crystal & symmetry & system & measured & method & remark & result \\
\hline
Mn3 O12 Se4 & P-1 & - & - & r²SCAN+U+rVV10 & the magnetic order is undecided & largest atomic magnetic moment 4.17 μB; saturation magnetisation μ_0M_s 0.57 T; energy change from FM to the most stable non-FM ordering 0.0 meV per magnetic atom \\
U2Ir3Ga & P63/mmc & - & - & Meep, on r²SCAN & - & wire-grid polarizer extinction ratio at 248 nm 29.4 dB; wire-grid transmittance T at λ = 248 nm 48 % \\
La2 O1 & P4/mmm & - & - & Meep, on r²SCAN & - & wire-grid polarizer extinction ratio at 365 nm 13.3 dB; wire-grid transmittance T at λ = 365 nm 57 % \\
As1 Ca1 H1 O5 Zn1 & P212121 & - & - & GLLB-SC & - & band gap calculated with the GLLB-SC functional 5.33 eV \\
Ba2 O1 Te1 & P4/nmm & - & - & r2SCAN & - & net magnetization 0.0 μB per atom \\
Cs2HgTe & Fm-3m & (211) surface & - & r²SCAN+rVV10 & perhaps lowered by a distortion & surface energy γ 0.3 J/m^2 \\
ordered Mg0.5Cd0.5Se & Pna21 & - & - & HSEsol & - & V/N 27 Å3/atom \\
Au6 Ge3 Sr2 & R-3c & (10-14) slab & - & r2SCAN & - & workfunction 3.3 eV \\
Gd2 Mo3 O12 & C2/c & - & Gd2 Mo3 O12 (phase not stated): density 4.6 g/cm³ & r2SCAN & - & density 5.64 g/cc; ΔE vs. competing phases -20 meV/atom; energy of cohesion 6.17 eV atom⁻¹ \\
KLi4Pb8 & I4/mmm & - & - & r2SCAN & - & net magnetization 0.0 μB per atom \\
Al1 Li1 O2 & R-3m & temperature: 300 & Al1 Li1 O2 (P41212): thermal conductivity 13.5 W/(m K) (300 K, experimental value quoted from Ortiz et al.) & Boltzmann equation in PET-OMat, on a structure that the potential relaxed and DFT didn't & - & average κL at room temperature (MLIP, BTE) 16.72 W/(m K); largest principal value of the lattice thermal conductivity tensor at room temperature (machine learning interatomic potential, phonon BTE) 20.90 W/(m K); lowest directional lattice thermal conductivity at room temperature from the Boltzmann transport equation with a machine-learning interatomic potential 8.36 W/(m K); κL,max/κL,min at room temperature (MLIP, BTE) 2.50; mean phonon thermal conductivity κph at room temperature for isotopically pure material (Boltzmann transport, machine-learned force field) 17.04 W/(m K); average fractional linewidth Γ/ω at room temperature from the phonon BTE with an ML potential 2.15 % \\
Cu2 Se1 Sn1 Te3 Zn1 & Cm & - & - & Boltzmann equation in r²SCAN+rVV10 & without scattering by electrons & maximum-to-minimum directional phonon thermal conductivity ratio at room temperature from vdW-corrected r²SCAN 1.15; lattice thermal conductivity along the least conductive direction at room temperature (dispersion-corrected r2SCAN) 7.25 W/(m K); Tr(κL)/3 at room temperature from DFT (r2SCAN) and the Boltzmann transport equation 7.91 W/(m K) \\
Cu1 S2 Sc1 & P3m1 & - & band gap 1.8 eV (optical absorption) & HSE06 & - & calculated energy gap 1.9 eV \\
Ag3 Ba1 Cd2 & P6/mmm & (21-32) slab & - & r2SCAN & - & surface energy γ 0.7 J/m^2 \\
Ge1 In1 Te3 & P-31m & - & - & HSE06 & - & calculated minimum direct band gap 1.33 eV; bandgap calculated with spin–orbit coupling (SOC) 0.98 eV; density 5.53 g/cc; ΔE vs. competing phases -10 meV/atom \\
Ag7 Cs3 & Cmmm & - & - & r2SCAN & - & density 6.32 g/cc; ΔE vs. competing phases 47 meV/atom; energy of cohesion 2.17 eV atom⁻¹; DOS at the Fermi level 0.30 per eV per atom \\
Co1 Ga1 Mn2 & Imm2 & - & Co1 Ga1 Mn2 (F-43m): saturation moment per atom 0.525 μB (5 K, magnetometry) & r2SCAN & the magnetic order is undecided & net magnetization 0.0 μB per atom \\
B1 Rh6 Sn4 & P63/mmc & - & - & r2SCAN & - & intermediate principal plasma energy normalized to the largest 0.59; solar absorptivity of a planar surface 43 %; daylight transmittance at a film thickness of 10 nm 20 %; negative of the ratio of the real to the imaginary part of the permittivity at 633 nm 0.00; reflectance at 633 nm 61 %; polarization-dependent reflectance difference (633 nm) 18 points \\
Sc2BiSe & P-6m2 & - & - & r²SCAN+rVV10 & - & net magnetization 0.0 μB per atom \\
hexagonal Ga2S3 & - & - & - & a fit to the RPA's screening (on r²SCAN's bands) & - & inverse screening length μ 1.24 Å⁻¹ \\
stannite CuZn2GaS4 & - & - & - & full matrix elements in PBEsol, on HSE06's bands & - & electron mobility calculated with full electron–phonon matrix elements 570 cm² V⁻¹ s⁻¹ \\
LiScSeS & P3m1 & - & - & r2SCAN & - & density 3.21 g/cc; ΔE vs. competing phases 32 meV/atom; energy of cohesion 4.67 eV atom⁻¹ \\
Na2 O4 Pt1 Zn1 & P2/m & - & - & AMSET without the carriers' screening of phonons (r²SCAN's bands fitted to HSE06's, with spin-orbit coupling) & - & AMSET-calculated hole mobility μh at 600 K 2 cm² V⁻¹ s⁻¹; maximum p-type power factor at 600 K from AMSET 3.7 μW/(cm K²); thermoelectric power from AMSET for 10¹⁹ holes/cm³ at 600 K 475 μV K⁻¹; dimensionless figure of merit at 600 K, optimized over hole concentration, for an assumed phonon thermal conductivity 0.19; AMSET hole mobility along the second-best axis at 600 K 2 cm² V⁻¹ s⁻¹; 1/τ_POP (holes, pure crystal, 600 K) 480.3 per ps \\
Fe9Ga2O12 & P-1 & - & - & r²SCAN+U & - & B0 171 GPa \\